Within r²SCAN, Sc6WO12 (space group R-3, No. 148) (remark: without LO-TO splitting) is found to have a highest Γ-point phonon frequency of 840 cm⁻¹.

Within r²SCAN, Li5US5 (space group C2/m) (remark: without LO-TO splitting) is found to have a highest Γ-point phonon frequency of 405 cm⁻¹.

LiCaCuGeS4 (space group Pc, No. 7) was studied in r²SCAN (remark: without LO-TO splitting), where its highest Γ-point phonon frequency equals 412 cm⁻¹.

triclinic bismuth nickel oxide was studied in r²SCAN+U (remark: without LO-TO splitting), where its highest Γ-point phonon frequency equals 559 cm⁻¹.

Within r²SCAN+rVV10, Na2CdSnS4 (space group Pmn21, No. 31) (remark: without LO-TO splitting) is found to have a highest Γ-point phonon frequency of 368 cm⁻¹.

Fe4B6O13 (space group Cm, No. 8) was studied in r²SCAN+U (remark: without LO-TO splitting), where its highest Γ-point phonon frequency equals 1433 cm⁻¹.

B-tantalum(V) oxide (space group C2/c, No. 15) was studied in r²SCANh (remark: without LO-TO splitting), where its highest Γ-point phonon frequency equals 974 cm⁻¹.

orthorhombic magnesium germanium nitride was studied in r²SCAN (remark: without LO-TO splitting), where its highest Γ-point phonon frequency equals 784 cm⁻¹.

La2Po5O13 (space group I-4m2, No. 119) was studied in HSE06 (remark: without LO-TO splitting), where its highest Γ-point phonon frequency equals 565 cm⁻¹.

Within r²SCAN, AlBO3 (space group P6322) (remark: without LO-TO splitting) is found to have a highest Γ-point phonon frequency of 1268 cm⁻¹.

lutetium tungstate (space group Pbcn, No. 60) was studied in r²SCAN (remark: without LO-TO splitting), where its highest Γ-point phonon frequency equals 1023 cm⁻¹.

ZrO(SeO3) (space group Pnma) was studied in r²SCAN+D4 (remark: without LO-TO splitting), where its highest Γ-point phonon frequency equals 964 cm⁻¹.

zavaritskite (bismuthyl fluoride) was studied in r²SCAN+rVV10 (remark: without LO-TO splitting), where its highest Γ-point phonon frequency equals 541 cm⁻¹.

Within r²SCAN0, Sr3Lu4O9 (space group R32, No. 155) (remark: without LO-TO splitting) is found to have a highest Γ-point phonon frequency of 697 cm⁻¹.

La2YTa3O12 (space group C2/c) was studied in r²SCAN (remark: without LO-TO splitting), where its highest Γ-point phonon frequency equals 824 cm⁻¹.

Gd2WO6 (space group P212121, No. 19) was studied in r²SCAN (remark: without LO-TO splitting), where its highest Γ-point phonon frequency equals 834 cm⁻¹.

wurtzite magnesium telluride was studied in r²SCAN (remark: without LO-TO splitting), where its highest Γ-point phonon frequency equals 265 cm⁻¹.

Within HSEsol, AgAu4I4Cl (space group I212121, No. 24) (remark: without LO-TO splitting) is found to have a highest Γ-point phonon frequency of 314 cm⁻¹.

Within r²SCAN, thoreaulite (SnTa2O6) (remark: without LO-TO splitting) is found to have a highest Γ-point phonon frequency of 918 cm⁻¹.

Within r²SCAN+rVV10, Mg3CdTe4 (space group P-4m2, No. 115) (remark: without LO-TO splitting) is found to have a highest Γ-point phonon frequency of 286 cm⁻¹.

Within r²SCAN, Hf9Ti2Sn5O32 (space group P2, No. 3) (remark: without LO-TO splitting) is found to have a highest Γ-point phonon frequency of 779 cm⁻¹.

Li13I17 (space group C2) was studied in r²SCAN+D4 (remark: without LO-TO splitting), where its highest Γ-point phonon frequency equals 282 cm⁻¹.

WO2(SeO3) (space group P21/c) was studied in r²SCAN+D4 (remark: without LO-TO splitting), where its highest Γ-point phonon frequency equals 1039 cm⁻¹.

Within HSE06, Mg3Be2O2N2 (space group R-3m) (remark: without LO-TO splitting) is found to have a highest Γ-point phonon frequency of 944 cm⁻¹.

CaAlB3O7 (space group Cmme, No. 67) was studied in r²SCAN (remark: without LO-TO splitting), where its highest Γ-point phonon frequency equals 1242 cm⁻¹.

Within HSEsol, MgSnAsP (space group I212121, No. 24) (remark: without LO-TO splitting) is found to have a highest Γ-point phonon frequency of 349 cm⁻¹.

Within r²SCAN, LiCaBr5 (space group Pnma) (remark: without LO-TO splitting) is found to have a highest Γ-point phonon frequency of 314 cm⁻¹.

Within HSE06, lead titanium oxide (space group P4122, No. 91) (remark: without LO-TO splitting) is found to have a highest Γ-point phonon frequency of 706 cm⁻¹. Experiment gives PbTiO3 (tetragonal perovskite, P4mm) a highest zone-centre phonon of 626.8 cm⁻¹ (ceramic, 300 K, unpolarised Raman).

Within r²SCANh, La14Ti12O45 (space group P1, No. 1) (remark: without LO-TO splitting) is found to have a highest Γ-point phonon frequency of 812 cm⁻¹.

Within r²SCAN+U, TiV2O6 (space group C2/m, No. 12) (remark: without LO-TO splitting) is found to have a highest Γ-point phonon frequency of 899 cm⁻¹.

silver(I) phosphate (space group P-43n, No. 218) was studied in r²SCAN (remark: without LO-TO splitting), where its highest Γ-point phonon frequency equals 979 cm⁻¹.

CaGaO(BO3) (space group Ccc2) was studied in r²SCAN (remark: without LO-TO splitting), where its highest Γ-point phonon frequency equals 1364 cm⁻¹.